Computed values

rock-salt vanadium nitride, at p = 12 GPa; GFN1-xTB (tight binding); mean atomic volume: 7.8 Å³ per atom [expt.: VN (Fm-3m) at ambient pressure: volume 8.77 Å³/atom (diffraction)]
Mg2PdAl (P4/mmm); LDA; mean atomic volume: 16.4 Å³ per atom